Compound & Symmetry & Case & measured & Method & Remark & Result \\
\hline
Cu$_{5}$TiAs & #123 & - & - & HSE06 hybrid DFT & doubtful: it includes the strain energy of another functional's geometry & heat of formation 0.2 eV per atom \\
Sn$_{4}$GeSi$_{3}$ & #156 & - & - & r2SCAN meta-GGA & - & heat of formation 0.2 eV per atom \\
SrB$_{2}$O$_{3}$F$_{2}$ & #157 & - & - & DFT-LDA & - & heat of formation -3.4 eV per atom \\
In$_{4}$NPAs$_{2}$ & #156 & - & - & DFT (PBEsol) & - & heat of formation 0.0 eV per atom \\
C & #12 & - & C (Fd-3m): volume 5.67 Å³/atom (293 K, diffraction) & DFT (PBEsol) & - & average volume per atom 6 Å^3/atom \\
MnCo & #123 & - & - & DFT (PBEsol) & - & transverse sound velocity v$_{t}$ of the polycrystalline aggregate 4.326 km s⁻¹; Debye temperature derived from elastic moduli 656.0 K \\
cubic perovskite NbKO$_{3}$ & - & - & NbKO3 (Amm2): refractive index 2.33 (at 633 nm) & r2SCAN meta-GGA & - & lowest photon energy hν with α ≥ 10 μm⁻¹ 2.823 eV; reflectance at 589 nm 20.13 %; n at 589 nm 2.627; extinction coefficient at 589 nm 0.000; n at 193 nm 1.434 \\
BaAs & #194 & - & - & MACE-MPA-0 (machine-learned potential) & - & elastic tensor component C$_{44}$ 21.99 GPa; Poisson's ratio from the Hill-averaged bulk and shear moduli 0.282; v$_{L}$ (polycrystal) 3.763 km s⁻¹; transverse sound velocity v$_{t}$ of the polycrystalline aggregate 2.074 km s⁻¹; Debye temperature derived from elastic moduli 208.2 K \\
C2H6Cd & P21/c & +2.25% shear strain between [010] and [100] & - & HSE06+D3 & - & average nearest-neighbor distance ⟨d$_{NN}$⟩ 1.207 Å; minimum first-shell coordination distance d$_{min}$ of Cd 2.130 Å; d$_{max}$ from Cd to its first coordination shell 2.136 Å \\
PtCoFe$_{2}$La$_{2}$B$_{4}$ & #21 & +1.5% uniaxial strain parallel to [001] & - & PET-MAD-S 1.6 (machine-learned potential) & - & average volume per atom 14 Å^3/atom \\
AuInSb & #216 & cell parameters taken from InNiSb & - & WC & - & N(E) within ~0.2 eV of E$_{F}$ 0.526 states/eV per atom; mean Fermi speed 7.879 10⁵ m/s \\
FeB & #187 & - & FeB (Pnma): volume 8.23 Å³/atom (300 K, diffraction) & r2SCAN meta-GGA & - & average volume per atom 8 Å^3/atom \\
Ti$_{2}$BiNaO$_{6}$ & #12 & - & - & HISS & - & transverse sound velocity v$_{t}$ of the polycrystalline aggregate 3.054 km s⁻¹; Debye temperature derived from elastic moduli 408.9 K \\
C$_{10}$H$_{24}$Cu$_{2}$N$_{4}$O$_{8}$ & #2 & under 2 GPa pressure & - & HISS & not the ground state; doubtful & directionally averaged hole effective mass (harmonic mean) 2.174 m_e \\
antiperovskite SnBa$_{3}$O & - & - & - & DFT-LDA & - & heat of formation -1.6 eV per atom \\
Al5P2AsSb2 & Cc & - & - & PET-OMAD-S (machine-learned potential) & - & modulus of rigidity (Hill average) 34.44 GPa; VRH-averaged elastic modulus E 87.73 GPa; max. Γ phonon freq. (computed cell) 408.9 cm^-1; ΔE vs. Imm2 order -2.649 meV atom⁻¹; Poisson's ratio from the Hill-averaged bulk and shear moduli 0.274; Vickers hardness H$_{V}$ from an empirical formula 5.200 GPa \\